Simulation summary

| Formula | Symmetry | System | Method | Remark | Result | expt. |
|---|---|---|---|---|---|---|
| Cs₂Cd₂SnTe₄ | C2/m | -1% axial strain in the [100] direction | HSE06 | - | theoretical VBM–CBM gap 1.56 eV | - |
| BSe | R3̄m | - | rVV10 | - | lowest zone-center optical phonon frequency (negative if imaginary) 126.8 cm^-1 | - |
| ordered TiNiGe₀.₅Si₀.₅ | P4mm | - | MACE-MPA-0 (machine-learned potential) | without LO-TO splitting | highest optical phonon frequency at Γ 367 cm^-1 | - |
| Nb₂TiMo | C2/m | - | HSE06 | - | theoretical VBM–CBM gap 0.00 eV | - |
| ScCuS₂ | P4̄2₁m | - | optB88-vdW | - | atomic volume 17.8 Å^3/atom | ScCuS2 (P3m1): volume 18.40 Å³/atom (diffraction) |
| Mg₂NbAg₃ | P4/mmm | - | r2SCAN+SOC | - | formation enthalpy 0.01 eV per atom | - |
| ordered KAlSe₁.₅S₀.₅ | P1 | - | PBEsol | - | mean electronic dielectric constant ε∞ 3.535; orientationally averaged refractive index in the long-wavelength limit 1.880 | - |
| CoAlF₅ | Immm | - | HSE06 | without LO-TO splitting | highest optical phonon frequency at Γ 725 cm^-1 | - |
| ScHfZnGa | P4mm | - | PBEsol | - | atomic volume 17.6 Å^3/atom | - |
| LiHf₂N₃ | P3̄m1 | - | HSE06 | - | theoretical VBM–CBM gap 2.92 eV | - |
| BaScGeF | P4/nmm | +2% biaxial strain in the (110) plane | r2SCAN+D3(BJ) | doubtful | mean electronic dielectric constant ε∞ 7.992; orientationally averaged refractive index in the long-wavelength limit 2.827 | - |
| LiAlSe₂ | P4̄m2 | - | rev-vdW-DF2 | without LO-TO splitting | highest optical phonon frequency at Γ 449 cm^-1 | - |